First-principles data

## CoO (cobalt oxide) in P6_3/mmc, No. 194
r2SCAN+U results
ΔE_f: -1.18 eV atom⁻¹
lab value: CoO (Fm-3m): formation enthalpy -57.5 kcal/mol (291 K)

## Cs2NaTiCl6 (cesium sodium titanium chloride) in Fm-3m, No. 225
DFT-PBE results
density: 3.09 g/cm3
energy above the convex hull of competing phases: 4 meV atom⁻¹
cohesive energy: 3.53 eV atom⁻¹

## Cs3Pd6Se8 (cesium palladium selenide) in Amm2, No. 38
DFT-r2SCAN results
ΔE_f: -0.73 eV atom⁻¹

## PmRh4Bi in F-43m
DFT-r2SCAN results
density: 11.83 g/cm3
energy above the convex hull of competing phases: 69 meV atom⁻¹
N(E_F): 0.48 per eV per atom

## TlBSe3 in Cc, No. 9
DFT-r2SCAN results
volume per atom: 25.2 Å3/atom
lab value: volume 24.00 Å³/atom (diffraction)

## ordered ZrBr1.5Cl0.5 in P-6m2, No. 187
DFT-HSE06 results
calculated lowest direct bandgap: 1.77 eV

## Au6SeS3 in P1
r2SCAN+D4 results
density: 9.10 g/cm3
energy above the convex hull of competing phases: 40 meV atom⁻¹

## ScMn6Ga2Ge4 (scandium manganese gallium germanide) in P6/mmm, No. 191
DFT-r2SCAN results
ΔE_f: -0.25 eV atom⁻¹

## V5O6 (vanadium oxide) in C2/m, No. 12
r2SCAN linear response results
Weiss temperature from linear-response exchange parameters: -1015 K

## pyrite CoS2
r2SCAN+rVV10 results
maximum on-site magnetic moment: 1.04 Bohr magnetons
magnetization: 0.28 T
Fermi-level spin polarization magnitude: 100 %
energy of the lowest non-ferromagnetic order relative to the ferromagnetic state: 49 meV per magnetic atom
lab value: ordered moment 0.9 μB (pyrite type, for Co, neutron diffraction and NMR), saturation moment per atom 0.2933 μB (single crystal, 4.2 K, magnetization)

## CaGa2Te4 (calcium gallium telluride) in P4/nbm, No. 125
r2SCAN+rVV10 results
density: 5.29 g/cm3
energy above the convex hull of competing phases: 24 meV atom⁻¹
cohesive energy: 3.41 eV atom⁻¹

## ReP2O7 in Pa-3
DFT-r2SCAN results
ΔE_f: -2.03 eV atom⁻¹

## Li10Fe9O19 in P-1
r2SCAN+U results
calculated lowest direct bandgap: 0.64 eV

## Cs2RhO3 in Immm
r2SCAN+rVV10 results
maximum on-site magnetic moment: 0.74 Bohr magnetons
magnetization: 0.00 T
Fermi-level spin polarization magnitude: 0.0 %
energy of the lowest non-ferromagnetic order relative to the ferromagnetic state: -4.4 meV per magnetic atom

## Th3RhIr2P3 (thorium rhodium iridium phosphide) in P6_3/mmc, No. 194
DFT-r2SCAN results
ΔE_f: -1.41 eV atom⁻¹

## Tl4PbTe3 (thallium lead telluride) in R-3m, No. 166
r2SCAN+rVV10 results
bulk modulus B: 26 GPa

## Co2F7 in P-1
DFT-r2SCAN results
remark: the magnetic order is undecided
magnetic moment: 0.00 μB per atom

## SrInGaH2 in P3m1
DFT-r2SCAN results
density: 5.15 g/cm3
energy above the convex hull of competing phases: 16 meV atom⁻¹
cohesive energy: 2.78 eV atom⁻¹
N(E_F): 0.04 per eV per atom

## CsPdAgAs2 (cesium palladium silver arsenide) in P2_1/m, No. 11
DFT-r2SCAN results
calculated bandgap energy: 0.00 eV

## K2CrS2F4 in C2/m, No. 12
r2SCAN+rVV10 results
density: 2.80 g/cm3
energy above the convex hull of competing phases: 105 meV atom⁻¹
cohesive energy: 4.04 eV atom⁻¹

## NaNi3O6 in C2/m
r2SCAN+U results
magnetic moment: 0.30 μB per atom

## KLi(ClO4)2 in P-3, compare: mixture
DFT-PBEsol results
volume calculated with the PBEsol functional: 13.96 Å3/atom
E_form at the PBEsol level: -0.721 eV atom⁻¹

## KZn2(BO3)Cl2 in R32
r2SCAN+rVV10 results
shear modulus G: 14 GPa
Young's modulus E: 36 GPa

## FeSi-type MnSi, double counting: fixed, kelvin: 600
PBEsol+DMFT at 600 K with a fixed double counting results
magnetic-ion contribution to the states at the poorer edge of the DMFT gap (0 if there is no gap or a wide band sets it): 0.0 %
mean persistent Mn moment (DMFT): 0.8 Bohr magnetons